HSE06 predicts that rhombohedral calcium lutetium selenide CaLuSe2 [R-3m, #166] has a density of states within about 0.2 eV of the Fermi level of 0.299 states/eV per atom and a mean Fermi velocity of 7.563 10⁵ m/s.
r²SCAN gives tetragonal magnesium silicide Mg3Si2 [P4/mbm, #127] a density of states within about 0.2 eV of the Fermi level of 0.249 states/eV per atom.
r2SCAN+SOC predicts that MgYZnGe2 [P3m1] has a density of states within about 0.2 eV of the Fermi level of 0.403 states/eV per atom.
HSE12s gives tetragonal Ta-Ti-Rh compound Ta3TiRh4 [I4/mmm, #139] a density of states within about 0.2 eV of the Fermi level of 0.709 states/eV per atom.
HSE06 predicts that Hf2ZrMoSi2 [Fmm2] has a density of states within about 0.2 eV of the Fermi level of 0.530 states/eV per atom.
r2SCAN+SOC gives tetragonal Zr-Hf-Ru compound ZrHf2Ru3 [P4/mmm, #123] (in the ZrTi2Ru3 lattice) a density of states within about 0.2 eV of the Fermi level of 0.216 states/eV per atom.
HSE06 gives Y2C electride (biaxially strained by -1.6% in the (0001) plane) a density of states within about 0.2 eV of the Fermi level of 0.596 states/eV per atom, a mean Fermi velocity of 2.555 10⁵ m/s, an energy relative to the unstrained cell of 7.632 meV/atom and a mean in-plane stress, positive in tension of -3.306 GPa.
vdW-DF-cx gives tetragonal Ni-Cu-Sn compound Ni2CuSn [I4/mmm, #139] a density of states within about 0.2 eV of the Fermi level of 0.598 states/eV per atom and a mean Fermi velocity of 5.020 10⁵ m/s.
rVV10 gives monoclinic PtI2Br2 [P2/m, #10] a density of states within about 0.2 eV of the Fermi level of 0.698 states/eV per atom, a shear modulus (Hill average) of 9.31 GPa, a Young's modulus (Hill average) of 25.18 GPa and a Poisson's ratio (Hill average) of 0.352.
r²SCAN predicts that orthorhombic Mn-Fe compound MnFe2 [Cmcm, #63] has a density of states within about 0.2 eV of the Fermi level of 1.128 states/eV per atom.
PBEsol predicts that orthorhombic sodium selenide NaSe3 [Imm2, #44] has a density of states within about 0.2 eV of the Fermi level of 0.306 states/eV per atom, a mean Fermi velocity of 5.452 10⁵ m/s, a shear modulus (Hill average) of 7.33 GPa, a Young's modulus (Hill average) of 19.57 GPa, a Poisson's ratio (Hill average) of 0.336 and a longitudinal speed of sound in a polycrystal of 2.609 km/s.
HSE06 gives cubic Cd-Rh-Ni-Hg compound CdRhNiHg [F-43m, #216] a density of states within about 0.2 eV of the Fermi level of 0.166 states/eV per atom, a mean Fermi velocity of 10.27 10⁵ m/s, a shear modulus (Hill average) of 51.89 GPa, a Young's modulus (Hill average) of 138.8 GPa, an elastic constant C11 of 178.8 GPa and an elastic constant C12 of 124.0 GPa.
SCAN gives FeAl [Pm-3m] a density of states within about 0.2 eV of the Fermi level of 1.043 states/eV per atom, a mean Fermi velocity of 3.250 10⁵ m/s, a spin polarisation near the Fermi level of -79.47 % and a largest spin moment on one atom of 0.770 μB. Measurements on FeAl (Pm-3m) find an ordered moment of 0 μB (for Fe).
MS2 predicts that monoclinic scandium hafnium titanium oxide ScHfTi2O4 [P2/m, #10] (in the ScHfTi2N4 lattice) has a density of states within about 0.2 eV of the Fermi level of 0.491 states/eV per atom.
PBEsol gives trigonal strontium lanthanum silver silicide SrLaAg2Si2 [P-3m1, #164] a density of states within about 0.2 eV of the Fermi level of 0.569 states/eV per atom, a shear modulus (Hill average) of 32.68 GPa, a Young's modulus (Hill average) of 84.32 GPa, an elastic constant C11 of 131.2 GPa, an elastic constant C12 of 57.50 GPa and an elastic constant C13 of 47.61 GPa.
rev-vdW-DF2 predicts that CaPtGe [P63/mmc] has a density of states within about 0.2 eV of the Fermi level of 0.548 states/eV per atom.
r²SCAN predicts that tetragonal calcium rhodium nitride CaRhN [P4/mmm, #123] has a density of states within about 0.2 eV of the Fermi level of 0.406 states/eV per atom, a mean Fermi velocity of 6.975 10⁵ m/s, a Drude plasma energy (mean over directions) of 5.915 eV, a Drude plasma energy (in the basal plane) of 2.549 eV, a Drude plasma energy (along c) of 9.589 eV and a resistivity times mean free path, ρλ (mean over directions) of 10.93 10⁻¹⁶ Ω m².
PBEsol gives orthorhombic hafnium titanium aluminum carbide HfTi2AlC4 [Pmmm, #47] a density of states within about 0.2 eV of the Fermi level of 0.364 states/eV per atom, a shear modulus (Hill average) of 132.4 GPa, a Young's modulus (Hill average) of 335.0 GPa, a Poisson's ratio (Hill average) of 0.265, a longitudinal speed of sound in a polycrystal of 7.743 km/s and a transverse speed of sound in a polycrystal of 4.379 km/s.
LDA (VWN) gives orthorhombic V-Mn-Ir-Pt compound VMnIrPt [Pmmm, #47] (remark: doubtful) a density of states within about 0.2 eV of the Fermi level of 0.635 states/eV per atom, a mean Fermi velocity of 4.184 10⁵ m/s, a spin polarisation near the Fermi level of -19.86 % and a largest spin moment on one atom of 2.008 μB.
r²SCAN gives tetragonal AuCu2SbS4 [I-42m, #121] (+1% [001] uniaxial strain) a density of states within about 0.2 eV of the Fermi level of 0.094 states/eV per atom, an energy relative to the unstrained cell of 0.270 meV/atom and a uniaxial stress, positive in tension of 0.393 GPa.
WC gives tetragonal Y-Ag-Zn compound YAg2Zn2 [I4/mmm, #139] (biaxially strained by -1.2% in the (110) plane) a density of states within about 0.2 eV of the Fermi level of 0.529 states/eV per atom, an energy relative to the unstrained cell of 3.183 meV/atom and a mean in-plane stress, positive in tension of -2.294 GPa.
LDA gives cubic In-Zr-Cu compound InZrCu4 [F-43m, #216] a density of states within about 0.2 eV of the Fermi level of 0.657 states/eV per atom.
r²SCAN predicts that orthorhombic Ta-Pd compound TaPd3 [Pmmn, #59] has a density of states within about 0.2 eV of the Fermi level of 0.493 states/eV per atom.
HSEsol gives cubic Ti-Ru-Rh compound Ti2RuRh [Fm-3m, #225] a density of states within about 0.2 eV of the Fermi level of 0.630 states/eV per atom and a mean Fermi velocity of 5.041 10⁵ m/s.
SCAN+rVV10 predicts that tetragonal Fe-Ni compound Fe5Ni [P4/mmm, #123] (+3% [001] uniaxial strain) (remark: not the ground state) has a density of states within about 0.2 eV of the Fermi level of 0.650 states/eV per atom, a spin polarisation near the Fermi level of -57.30 % and a largest spin moment on one atom of 2.818 μB.
r²SCAN predicts that tetragonal Ta-Mo compound Ta2Mo3 [I4/mmm, #139] (in the W2Mo3 lattice) has a density of states within about 0.2 eV of the Fermi level of 0.498 states/eV per atom, a Drude plasma energy (mean over directions) of 7.478 eV, a Drude plasma energy (in the basal plane) of 7.729 eV, a Drude plasma energy (along c) of 6.948 eV, a resistivity times mean free path, ρλ (mean over directions) of 7.516 10⁻¹⁶ Ω m² and a resistivity times mean free path, ρλ (in the basal plane) of 6.982 10⁻¹⁶ Ω m².
r2SCAN+SOC gives orthorhombic Nb2WCN2 [Amm2, #38] a density of states within about 0.2 eV of the Fermi level of 0.152 states/eV per atom.
r²SCAN gives tetragonal lanthanum scandium tin nitride La2ScSnN [P4/mmm, #123] (in the La2YSnN lattice) a density of states within about 0.2 eV of the Fermi level of 0.942 states/eV per atom, a Drude plasma energy (mean over directions) of 3.627 eV, a Drude plasma energy (in the basal plane) of 3.562 eV, a Drude plasma energy (along c) of 3.755 eV, a resistivity times mean free path, ρλ (mean over directions) of 14.50 10⁻¹⁶ Ω m² and a resistivity times mean free path, ρλ (in the basal plane) of 15.31 10⁻¹⁶ Ω m².
AM05 gives hexagonal Cu-Ag-In compound CuAg4In3 [P-6m2, #187] (in the AuAg4In3 lattice) (remark: doubtful) a density of states within about 0.2 eV of the Fermi level of 0.383 states/eV per atom.
SCAN predicts that VRhSb [F-43m] (at 2.5 GPa) has a density of states within about 0.2 eV of the Fermi level of 0.633 states/eV per atom, a mean Fermi velocity of 2.192 10⁵ m/s, a spin polarisation near the Fermi level of 99.98 % and a largest spin moment on one atom of 1.163 μB.
HSE06 gives ScTaP [P4/nmm] a density of states within about 0.2 eV of the Fermi level of 0.318 states/eV per atom.
optB86b-vdW gives orthorhombic TaNb3AsBi3 [Pmm2, #25] (+2.4% [010] uniaxial strain) a density of states within about 0.2 eV of the Fermi level of 0.314 states/eV per atom.